Calculated properties

When ZrNbN$_2$ (Pmmn) is calculated with LAK, the density of states within about 0.4 eV of the Fermi energy is 0.334 states/eV per atom.
We ran SevenNet-0 (machine-learned potential) on KCdBi (P4/nmm) (remark: without LO-TO splitting) and found that its highest phonon wavenumber at q = 0 (without LO–TO splitting) is 101 cm-1.
We ran DFT-PBE on cobaltous carbonate (R$\bar{3}$c) and found that its calculated density is 4.138 g/cm³, its mean NN distance is 1.461 Å, its lattice constant a is 4.686 Å, its lattice constant c is 15.06 Å and its mean distance d$_{avg}$ of the 6 nearest atoms from the Co site is 2.122 Å. In the lab, it shows a density of 4.13 g/cm³ (288 to 298 K) and a = 4.662, c = 14.963 Å (calcite type).
When Cu$_3$V$_2$MnO$_6$ (C2/m) is calculated with PBE+U, the ΔH$_f$ is -1.7 eV per atom.
We ran rigid-ion Morse (force field) on Ba3Ti2SnO9 (Pmm2) (+0.8% uniaxial strain along [100]) (remark: doubtful) and found that its E$_{strained}$ − E$_{unstrained}$ is 0.420 meV per atom and its longitudinal stress in uniaxial tension (+) or compression (−) is 1.256 GPa.
When hexagonal indium mononitride (biaxially strained by +1.5% in the (0001) plane) is calculated with DFT-PBEsol, the lattice constant a is 3.584 Å, the lattice constant c is 5.634 Å, the calculated density is 6.827 g/cm³, the mean NN distance is 2.168 Å, the minimum distance from In to its nearest neighbors is 2.168 Å and the longest In–neighbour distance in the first coordination sphere is 2.169 Å. Measurements on unstrained InN (P63mc) find a density of 6.81 g/cm³ (298 K). Measurements on unstrained InN (hexagonal, P63mc) find a = 3.533, c = 5.693 Å.
We ran DFT-PBE on InGaSe$_3$ (R3c) and found that its ΔH$_f$ is -0.4 eV per atom.
When SiGeO$_4$ (P2$_1$) is calculated with DFT (r2SCAN), the average electron effective mass is 0.53 m_0.
When HfWVC$_3$ (P$\bar{3}$m1) (P = 15 GPa) is calculated with SCAN, the density of states within about 0.4 eV of the Fermi energy is 0.380 states/eV per atom.
We ran PET-MAD-S 1.6 (machine-learned potential) on Pb2Hg3S5 (I-4m2) (remark: without LO-TO splitting) and found that its highest phonon wavenumber at q = 0 (without LO–TO splitting) is 250 cm-1.
When SrCdZnAs$_2$ (P3m1) (biaxially strained by +2% in the (0001) plane) is calculated with SevenNet-l3i5 (machine-learned potential), the volume is 26 A^3/atom.
We ran r2SCAN+D3(BJ) on rock-salt AgCl (Fm-3m) and found that its calculated electronic band gap is 1.4 eV. Experimentally, it has a band gap of 3.0 eV.
When Mn$_3$Co$_2$NiSi$_6$ (Cmmm) is calculated with DFT-PBEsol, the magnetic moment per atom is 0.3 μB/atom.
We ran DFT (r2SCAN) on MgNbO$_3$ (Pm$\bar{3}$m) and found that its density of states within about 0.2 eV of the Fermi energy is 0.258 states/eV per atom.
When TiWCo$_6$ (P4/mmm) is calculated with PET-OMat-S (machine-learned potential), the shear modulus (VRH average) is 123.5 GPa, the aggregate Young's modulus Y (VRH) is 309.9 GPa, the elastic constant C$_{11}$ is 411.1 GPa, the elastic constant C$_{12}$ is 60.41 GPa, the elastic constant C$_{13}$ is 158.9 GPa and the elastic constant C$_{33}$ is 310.7 GPa.
When B$_5$P$_3$As$_2$ (R3m) is calculated with GFN1-xTB (tight binding) (remark: without LO-TO splitting), the highest phonon wavenumber at q = 0 (without LO–TO splitting) is 772 cm-1.